Computed values

| crystal | space group | theory | formation energy [eV per atom] | experiment |
|---|---|---|---|---|
| AcOH | R-3m | MACE-MPA-0 (machine-learned potential) | -2.22 | - |
| VCu7Ge2 | I4/mmm | DFT (PBEsol) | 0.23 | - |
| Hf3O8Ti | P-4m2 | SevenNet-l3i5 (machine-learned potential) | -3.32 | - |
| Al5As5InSb | Pmm2 | DFT (PBEsol) | -0.33 | - |
| AgAlTe4Zr | I-4 | MACE-MPA-0 (machine-learned potential) | -0.43 | - |
| Pd6ScSn2 | P-62m | r2SCAN meta-GGA | -0.62 | - |
| F6MgZr | P4/mmm | r²SCAN+SOC | -3.69 | - |
| Si2U | I4_1/amd | TM | -0.43 | formation enthalpy -128.1 kJ/mol (tellurium reaction calorimetry) |